crystal, symmetry, case, functional, remark, result, experiment
NbIr3, Pm-3m, -, revPBE, -, density of states within about 0.2 eV of the Fermi level 0.409 states/eV per atom; mean Fermi velocity 5.936 10⁵ m/s; shear modulus (Hill average) 198.0 GPa; Young's modulus (Hill average) 490.1 GPa; elastic constant C11 506.2 GPa; elastic constant C12 214.0 GPa, -
tetragonal TiWRuCu, "P4mm, no. 99", -, GGA-PBE, -, density of states within about 0.2 eV of the Fermi level 0.459 states/eV per atom; mean Fermi velocity 3.768 10⁵ m/s, -
tetragonal Ta2RhAl5, "P4/mmm, no. 123", -, GGA-PBEsol, -, density of states within about 0.2 eV of the Fermi level 0.570 states/eV per atom; shear modulus (Hill average) 78.79 GPa; Young's modulus (Hill average) 201.6 GPa; elastic constant C11 229.7 GPa; elastic constant C12 139.6 GPa; elastic constant C13 99.56 GPa, -
face-centered cubic Ag, -, -0.75% biaxial strain in the (001) plane, WC, doubtful, density of states within about 0.2 eV of the Fermi level 0.263 states/eV per atom, -
face-centered cubic Au, -, at 3 GPa, vdW-DF-cx, -, density of states within about 0.2 eV of the Fermi level 0.275 states/eV per atom; mean Fermi velocity 13.89 10⁵ m/s, -
Ta2Nb3, R-3m, on the lattice of Ta2Mo3, LDA (VWN), -, density of states within about 0.2 eV of the Fermi level 1.206 states/eV per atom, -
rocksalt TaC, -, -0.5% biaxial strain in the (001) plane, r2SCAN meta-GGA, -, "density of states within about 0.2 eV of the Fermi level 0.301 states/eV per atom; mean Fermi velocity 10.02 10⁵ m/s; Drude plasma energy (mean over directions) 8.504 eV; Drude plasma energy (in the basal plane) 8.527 eV; Drude plasma energy (along c) 8.457 eV; resistivity times mean free path, ρλ (mean over directions) 6.935 10⁻¹⁶ Ω m²", unstrained TaC (Fm-3m): plasma energy = 7.9 eV (fit to optical phase data)
MoTiN2, R3m, -, r2SCAN meta-GGA, -, density of states within about 0.2 eV of the Fermi level 0.572 states/eV per atom; mean Fermi velocity 2.614 10⁵ m/s, -
tetragonal LaCu2Si2, "I4/mmm, no. 139", -, r2SCAN meta-GGA, -, density of states within about 0.2 eV of the Fermi level 0.271 states/eV per atom, -
NaCl-type GaTe, -, -, PBEsol+SOC, -, density of states within about 0.2 eV of the Fermi level 0.388 states/eV per atom; mean Fermi velocity 11.66 10⁵ m/s, -
ScRu, Pm-3m, on the lattice of TiRu, AM05, -, density of states within about 0.2 eV of the Fermi level 0.721 states/eV per atom; mean Fermi velocity 6.152 10⁵ m/s; shear modulus (Hill average) 87.71 GPa; Young's modulus (Hill average) 235.7 GPa; elastic constant C11 392.1 GPa; elastic constant C12 180.9 GPa, "unstrained ScRu (B2, Pm-3m): Young's modulus = 155 GPa"
beta-brass (CuZn), "Pm-3m, no. 221", -, r2SCAN meta-GGA, -, "density of states within about 0.2 eV of the Fermi level 0.235 states/eV per atom; mean Fermi velocity 13.40 10⁵ m/s; Drude plasma energy (mean over directions) 9.890 eV; resistivity times mean free path, ρλ (mean over directions) 7.107 10⁻¹⁶ Ω m²", -